## In2Ga2P3Sb [Cm]
PET-OMat-S (machine-learned potential) results
G_Hill: 30.63 GPa
isotropic Young's modulus in the Voigt–Reuss–Hill (VRH) scheme: 77.76 GPa

## CdZn3Te4 [P-43m]
Stillinger-Weber (force field) results
G_Hill: 21.63 GPa
isotropic Young's modulus in the Voigt–Reuss–Hill (VRH) scheme: 57.19 GPa
elastic modulus C11: 76.47 GPa
elastic modulus C12: 42.04 GPa
elastic modulus C44: 25.21 GPa
ν (Hill average): 0.322

## Cs2MoNaF6 [Fm-3m]
MACE-MPA-0 (machine-learned potential) results
G_Hill: 20.22 GPa
isotropic Young's modulus in the Voigt–Reuss–Hill (VRH) scheme: 51.50 GPa
elastic modulus C11: 59.20 GPa
elastic modulus C12: 27.31 GPa
elastic modulus C44: 23.69 GPa
ν (Hill average): 0.274

## Mg3BeS3Se [No. 160]
PET-OMAD-S (machine-learned potential) results
G_Hill: 17.54 GPa
isotropic Young's modulus in the Voigt–Reuss–Hill (VRH) scheme: 47.85 GPa
elastic modulus C11: 82.37 GPa
elastic modulus C12: 44.43 GPa
elastic modulus C13: 39.79 GPa
elastic modulus C33: 118.2 GPa

## PtCo3Si4 [No. 146]
GFN1-xTB (tight binding) results
G_Hill: 49.87 GPa
isotropic Young's modulus in the Voigt–Reuss–Hill (VRH) scheme: 134.3 GPa
elastic modulus C11: 221.9 GPa
elastic modulus C12: 124.0 GPa
elastic modulus C13: 110.5 GPa
elastic modulus C33: 186.6 GPa

## Al2InScN4 [No. 10]
PET-OMAD-S (machine-learned potential) results
G_Hill: 140.2 GPa
isotropic Young's modulus in the Voigt–Reuss–Hill (VRH) scheme: 346.5 GPa
ν (Hill average): 0.236
longitudinal sound speed in the polycrystalline material: 8.534 km s⁻¹
transverse acoustic velocity vT in polycrystalline form: 5.015 km s⁻¹
ΘD (elastic): 766.9 K

## NbTaLi2O6 [No. 148]
PET-OMat-S (machine-learned potential) results
G_Hill: 96.04 GPa
isotropic Young's modulus in the Voigt–Reuss–Hill (VRH) scheme: 234.3 GPa
elastic modulus C11: 252.3 GPa
elastic modulus C12: 47.43 GPa
elastic modulus C13: 99.24 GPa
elastic modulus C33: 267.3 GPa

## MnO2 [Fd-3m]
CHGNet 0.3.0 (machine-learned potential) results
remark: not the ground state
G_Hill: 38.79 GPa
isotropic Young's modulus in the Voigt–Reuss–Hill (VRH) scheme: 97.22 GPa
elastic modulus C11: 101.1 GPa
elastic modulus C12: 47.96 GPa
elastic modulus C44: 49.96 GPa
ν (Hill average): 0.253

## Zn2CdSnO4 [No. 6]
MACE-MPA-0 (machine-learned potential) results
G_Hill: 12.34 GPa
isotropic Young's modulus in the Voigt–Reuss–Hill (VRH) scheme: 34.92 GPa
ν (Hill average): 0.415
longitudinal sound speed in the polycrystalline material: 3.751 km s⁻¹
transverse acoustic velocity vT in polycrystalline form: 1.431 km s⁻¹
ΘD (elastic): 197.4 K

## Al6N5As [P3m1]
SevenNet-0 (machine-learned potential) results
remark: doubtful: it relaxed to a cell whose proportions differ from the given one's by over 8%
G_Hill: 63.55 GPa
isotropic Young's modulus in the Voigt–Reuss–Hill (VRH) scheme: 167.6 GPa
elastic modulus C11: 245.6 GPa
elastic modulus C12: 102.5 GPa
elastic modulus C13: 101.0 GPa
elastic modulus C33: 284.9 GPa

## SiGe [No. 44]
DFT (LDA) results
G_Hill: 62.03 GPa
isotropic Young's modulus in the Voigt–Reuss–Hill (VRH) scheme: 149.8 GPa
ν (Hill average): 0.208
hardness (Vickers, empirical estimate): 9.366 GPa
longitudinal sound speed in the polycrystalline material: 6.437 km s⁻¹

## NaCl-type hafnium monoboride
PET-OMat-S (machine-learned potential) results
G_Hill: 89.56 GPa
isotropic Young's modulus in the Voigt–Reuss–Hill (VRH) scheme: 221.8 GPa
elastic modulus C11: 353.6 GPa
elastic modulus C12: 34.92 GPa
elastic modulus C44: 59.67 GPa
ν (Hill average): 0.238

## fcc nickel
SevenNet-l3i5 (machine-learned potential) results
G_Hill: 85.90 GPa
isotropic Young's modulus in the Voigt–Reuss–Hill (VRH) scheme: 227.6 GPa
elastic modulus C11: 282.9 GPa
elastic modulus C12: 183.3 GPa
elastic modulus C44: 123.8 GPa
observed: shear modulus = 80 GPa, Young's modulus = 207 GPa (bulk), C11 = 250 GPa (rounded values), C12 = 150 GPa (10 MHz pulse-echo), C44 = 122 GPa (single crystal, 298 K, zero magnetic field)

## SC16 gallium monoarsenide
DFT-r2SCAN results
G_Hill: 52.55 GPa
isotropic Young's modulus in the Voigt–Reuss–Hill (VRH) scheme: 126.2 GPa
elastic modulus C11: 140.2 GPa
elastic modulus C12: 35.50 GPa
elastic modulus C44: 52.66 GPa
ν (Hill average): 0.201
observed: GaAs (F-43m): Young's modulus = 124 GPa, Poisson's ratio = 0.24; GaAs (phase not stated): shear modulus = 46.6 GPa (isotropic average)

## GaInN2 [No. 115]
WC results
G_Hill: 65.33 GPa
isotropic Young's modulus in the Voigt–Reuss–Hill (VRH) scheme: 171.0 GPa
elastic modulus C11: 261.8 GPa
elastic modulus C12: 58.80 GPa
elastic modulus C13: 124.1 GPa

## Sn2Cu2CeLa [No. 164]
MACE-MPA-0 (machine-learned potential) results
G_Hill: 34.06 GPa
isotropic Young's modulus in the Voigt–Reuss–Hill (VRH) scheme: 85.18 GPa
elastic modulus C11: 138.7 GPa
elastic modulus C12: 42.52 GPa
elastic modulus C13: 45.89 GPa
elastic modulus C33: 47.83 GPa